DFT results

Experiment gives Y2O3 (Ia-3) a volume of 14.87 Å³/atom (diffraction). SevenNet-l3i5 (machine-learned potential) gives monoclinic Y2O3 (C2/m) a volume of 14.2 Å³/atom.
hybrid DFT (HSE06) gives tetragonal Fr2RbNbTe4 (#121) a volume of 49.7 Å³/atom.